Computed values

At the DFT (PBEsol) level, tetragonal PbAgSeF in P4/nmm (under biaxial strain of -1.5% in the (001) plane) shows a static k value of 55.

According to DFT (PBEsol), orthorhombic ZnAuCsSe2 in Cmme (shear strain of +2.25% between the [001] and [100] directions) has a static k value of 11.

According to DFT (r2SCAN), trigonal PbSrTeO6 in P312 has a static k value of 10.

According to DFT (PBEsol), ZnGaAlSeS2Te in P1 has a static k value of 10.

At the DFT (r2SCAN) level, tetragonal WBaO4 (under biaxial strain of +2% in the (001) plane) shows a static k value of 9. Experiment gives unstrained WBaO4 (I41/a) a static permittivity of 8.4 (powder, microwave permittivity measurement).

At the DFT (r2SCAN) level, monoclinic Al4CaSrO8 in Pm shows a static k value of 10.

At the DFT (PBEsol) level, rhombohedral GaIn3Mg2O8 in R-3m shows a static k value of 10.

According to DFT (r2SCAN), triclinic OsSi4As4 in P1 (fixed OsSi4P4 cell) has a static k value of 17.

According to r2SCAN+D3(BJ), tetragonal Ga2CaSiN4 in I-42m (at p = 12 GPa) has a static k value of 11.

At the DFT (PBEsol) level, Cu2ZnICl3 in Cm shows a static k value of 7.

At the DFT (PBEsol) level, monoclinic Pb3Sr2BaS6 in C2/m shows a static k value of 28.

At the DFT (r2SCAN) level, trigonal ScLu2Li3S6 in P-31m shows a static k value of 20.

According to DFT (PBEsol), monoclinic SnThRbCsS4 in P2/m has a static k value of 27.

At the DFT (PBEsol) level, NaLi2BiI6 in R3 (-1.5% biaxial strain in the (0001) plane) shows a static k value of 12.

At the DFT (r2SCAN) level, cubic AlLaO3 in Pm-3m shows a static k value of 32. When AlLaO3 (phase not stated) is measured, the static permittivity is 24.2 (300 K, at 10 GHz).

According to DFT (PBEsol), Mg2Zn2STe2Se in Pm (remark: doubtful) has a static k value of 10.

At the DFT (r2SCAN) level, chalcopyrite CuBSe2 shows a static k value of 10.

At the DFT (PBEsol) level, tetragonal TaScO4 in I41md shows a static k value of 41.

According to DFT (PBEsol), tetragonal CdLiPO4 in I-4 has a static k value of 6.

According to r2SCAN+D3(BJ)-ATM, tetragonal K2Fr2OBr2 in I4/mmm has a static k value of 7.

According to DFT (r2SCAN), trigonal Nb2YK2CsO8 in P-3m1 has a static k value of 10.

At the DFT (r2SCAN) level, rhombohedral Sn3AsO4F3 in R3 (fixed Sn3PO4F3 cell) shows a static k value of 18.

At the DFT (r2SCAN) level, tetragonal Ba4AsTe2I in I4/mmm (remark: doubtful) shows a static k value of 16.

At the DFT (PBEsol) level, tetragonal ZnY2BaSe5 in I4/mcm (fixed BaLa2ZnSe5 cell) (remark: doubtful) shows a static k value of 34.

According to DFT (PBEsol), SrBiSbSnO6 in R3 (remark: doubtful) has a static k value of 37.

At the DFT (r2SCAN) level, monoclinic Ga2CaO4 in P21 shows a static k value of 10. When Ga2CaO4 (phase not stated) is measured, the static permittivity is 10.6 (ceramic, at microwave frequency, sintered at 1275 C).

According to DFT (PBEsol), orthorhombic CdBe3Se2Te2 in Fmm2 has a static k value of 10.

According to r2SCAN+D3(BJ), zinc-blende MgSe in F-43m has a static k value of 7.

According to DFT (PBEsol), tetragonal Li5PS in P4/mmm (-0.8% [001] uniaxial strain) has a static k value of 15.

At the DFT (PBEsol) level, tetragonal Zn4CaS5 in I-4m2 (fixed CaZn4Se5 cell) shows a static k value of 12.

According to r2SCAN+D4, tetragonal BaKSF in P4/nmm has a static k value of 13.

At the r2SCAN+D3(BJ) level, rhombohedral NbKO3 in R3m shows a static k value of 39. As measured, NbKO3 (perovskite, Amm2) has a static permittivity of 700 (298 K).